Computed values

Q: What does SevenNet-l3i5 (machine-learned potential) give for hexagonal Ti2RuNiAl2 [P-6m2]?
A: The V/N is 14.4 Å3/atom.

Task: estimate the PBEsol+D3(BJ)-ATM result for CsVF3 [Pm-3m].
Answer: V/N 14.7 Å3/atom

Task: estimate the PET-OMat-S (machine-learned potential) result for tetragonal Ca2As [I4/mmm].
Answer: V/N 27.6 Å3/atom

Q: What does PBEsol give for trigonal Zr5TiO3 [P31m]?
A: The V/N is 15.1 Å3/atom.

Q: What does PBEsol give for rhombohedral SnCd2Zn2Te5 [R3m]?
A: The V/N is 33.2 Å3/atom.

Task: estimate the r2SCAN result for monoclinic GaAlBiSb [Cc].
Answer: V/N 30.6 Å3/atom

Task: estimate the r²SCAN+SOC result for K2CdGeTe4 [I-4].
Answer: V/N 38.2 Å3/atom

Q: What does BEEF-vdW give for SnTeS4 [P2/m]?
A: The V/N is 26.5 Å3/atom.

Q: What does PBEsol give for rhombohedral Cd3HgTe4 [R3m] (under 1 GPa pressure)?
A: The V/N is 33.5 Å3/atom.

Q: What does PBEsol give for Ge5SSe2Te2 [I4mm]?
A: The V/N is 23.2 Å3/atom.

Q: What does LDA give for tetragonal Mg4PdAg [P4/mmm]?
A: The V/N is 17.7 Å3/atom.

Task: estimate the r2SCAN result for Cd3ZnSTe3 [Amm2].
Answer: V/N 30.9 Å3/atom

Task: estimate the r2SCAN result for Y2AgSn [Fm-3m].
Answer: V/N 25.1 Å3/atom

Q: What does r²SCAN+D3(BJ) give for PtSSe [P-3m1]?
A: The V/N is 19.9 Å3/atom.

Q: What does PBEsol give for tetragonal V2Pt3Zn [P4/mmm]?
A: The V/N is 13.9 Å3/atom.

Task: estimate the r2SCAN result for monoclinic SnPbGe3Si3 [Pm] ((001) in-plane biaxial strain of +2%).
Answer: V/N 25.7 Å3/atom

Q: What does r2SCAN give for Co2FeAl [Fm-3m] (-2.4% uniaxial strain along [001])?
A: The V/N is 11.2 Å3/atom.

Q: What does r2SCAN give for monoclinic Pd6AgAu3Sb2 [Cm] (remark: doubtful: it relaxed to a cell whose proportions differ from the given one's by over 8%)?
A: The V/N is 16.9 Å3/atom.

Q: What does HSEsol give for cubic PtRhSi [F-43m]?
A: The V/N is 14.3 Å3/atom.

Task: estimate the OFR2 result for YVO4 [I41/amd].
Answer: V/N 13.2 Å3/atom
As measured, it has a volume of 13.28 Å³/atom (diffraction).

Q: What does LDA give for ZrIn3 [I4/mmm]?
A: The V/N is 20.9 Å3/atom.

Task: estimate the SG4 result for bcc niobium ((001) in-plane biaxial strain of -2%).
Answer: V/N 17.1 Å3/atom
In the lab, unstrained Nb (Im-3m) shows a volume of 18.07 Å³/atom (diffraction).

Q: What does r2SCAN give for monoclinic AlZn [Cm]?
A: The V/N is 15.3 Å3/atom.

Task: estimate the LDA result for orthorhombic V3CN2 [Amm2].
Answer: V/N 9.1 Å3/atom

Task: estimate the PBEsol result for trigonal BaMgBiH [P3m1].
Answer: V/N 25.5 Å3/atom

Task: estimate the r2SCAN result for LaNiCuSi [P63mc].
Answer: V/N 18.1 Å3/atom

Q: What does PBEsol give for tetragonal In2SbTe [P4/mmm]?
A: The V/N is 28.2 Å3/atom.

Q: What does MACE-MPA-0 (machine-learned potential) give for trigonal Al4N3P [P3m1] (under 6 GPa pressure)?
A: The V/N is 12.3 Å3/atom.

Q: What does vdW-DF-C09 give for cubic MgHfIrAl [F-43m]?
A: The V/N is 16.2 Å3/atom.

Q: What does LDA give for tetragonal In2AlP2As [I-4m2]?
A: The V/N is 24.2 Å3/atom.

Task: estimate the HSE06 result for cubic CaYCdAg [F-43m].
Answer: V/N 26.0 Å3/atom

Task: estimate the HSEsol result for monoclinic SiGe [C2/c].
Answer: V/N 21.0 Å3/atom